Simulation summary

When HfV2O7 (C2, No. 5) is calculated with r²SCAN, the formation energy is -2.9 eV/atom.
We ran r²SCAN on BaNb2Al20 (Fd-3m, No. 227) and found that its formation energy is -0.2 eV/atom.
When Fe3Co2Si3 (P63/mcm, No. 193) is calculated with r²SCAN, the formation energy is -0.3 eV/atom.
When MgTe (P63/mmc, No. 194) is calculated with r²SCAN+rVV10, the formation energy is -1.0 eV/atom. Measurements on MgTe (wurtzite (B4), P63mc) find a formation enthalpy of -208 kJ/mol (298 K).
We ran r²SCAN on Zr15WO9N16 (R3) and found that its formation energy is -2.3 eV/atom.
We ran r²SCAN on CoTe3 (Pnnm, No. 58) and found that its formation energy is -0.1 eV/atom.
When WMnFeAl (F-43m) is calculated with r²SCAN, the formation energy is -0.1 eV/atom.
When Na2Si4O9 (Ccc2, No. 37) is calculated with r²SCAN+rVV10, the formation energy is -2.9 eV/atom.
We ran HSEsol on NiRhCu2ZnAl3 (R3m, No. 160) and found that its formation energy is -0.6 eV/atom.
We ran PBE0 on NaAgBeSiS4 (I-4, No. 82) and found that its formation energy is -0.9 eV/atom.
When rhombohedral LaCoO3 (non-spin-polarized) is calculated with r²SCAN, the formation energy is -2.5 eV/atom. Experimentally, LaCoO3 (R-3c) has a formation enthalpy of -1232 kJ/mol, or -2.554 eV/atom (powder, 298.15 K, acid solution calorimetry).
When Sr3Ga3TaSi2O14 (P321, No. 150) is calculated with HSE06, the formation energy is -2.8 eV/atom.
We ran r²SCAN on Cu5SiAsS7 (P21, No. 4) and found that its formation energy is -0.4 eV/atom.
We ran r²SCAN on Mg6Pd (Cmcm) and found that its formation energy is -0.2 eV/atom. As measured, Mg6Pd (F-43m) has a formation enthalpy of -192 kJ/mol (powder, 298 K, solution calorimetry in liquid tin).
We ran r²SCAN+rVV10 on MgGa2Te4 (R-3m, No. 166) and found that its formation energy is -0.5 eV/atom.
We ran r²SCAN on lithium niobite (LiNbO2) and found that its formation energy is -2.6 eV/atom.
We ran HSE06+D3 on Rb2(NO2)Br (Amm2) and found that its formation energy is -1.3 eV/atom.
We ran r²SCAN+rVV10 on InGaBi2 (I-42d) and found that its formation energy is 0.0 eV/atom.
We ran r²SCAN on Ni6CuZnN2 (Pm-3m, No. 221) and found that its formation energy is -0.1 eV/atom.
When Hg2Cd3O4(OH)Cl (C2/m) is calculated with r²SCAN+rVV10, the formation energy is -1.0 eV/atom.
When AgCr2F7 (C2/c, No. 15) is calculated with r²SCAN, the formation energy is -2.7 eV/atom.
We ran r²SCAN on Ba2Pt2Al (Immm) and found that its formation energy is -0.8 eV/atom.
We ran r²SCAN on NaAlSe2 (I-42d, No. 122) and found that its formation energy is -1.2 eV/atom.
When W2SiO6 (P21/c, No. 14) is calculated with r²SCAN+U, the formation energy is -2.3 eV/atom.
We ran r²SCAN on Ir3Pb7 (Im-3m, No. 229) (non-spin-polarized) and found that its formation energy is 0.1 eV/atom.
We ran HSE06 on LiFeO2 (Pna21, No. 33) and found that its formation energy is -1.9 eV/atom. Experiment gives LiFeO2 (cubic, Fm-3m) a formation enthalpy of -769 kJ/mol (298 K).
When Ba4SiN4 (P-43n, No. 218) is calculated with r²SCAN+rVV10, the formation energy is -0.9 eV/atom.
When α-Cs2MoO4 is calculated with r²SCAN+U+rVV10, the formation energy is -2.2 eV/atom. As measured, Cs2MoO4 (Pnma) has a formation enthalpy of -1514 kJ/mol (298.15 K, solution calorimetry).
We ran r²SCAN on YPb2Sb2 (R-3m, No. 166) and found that its formation energy is -0.4 eV/atom.
When Zr2NbC3 (Fddd, No. 70) is calculated with r²SCAN, the formation energy is -0.9 eV/atom.
When TaNiSi (F-43m, No. 216) is calculated with r²SCAN, the formation energy is -0.4 eV/atom.
We ran r²SCAN on KCuMgTe2 (P3m1, No. 156) and found that its formation energy is -0.8 eV/atom.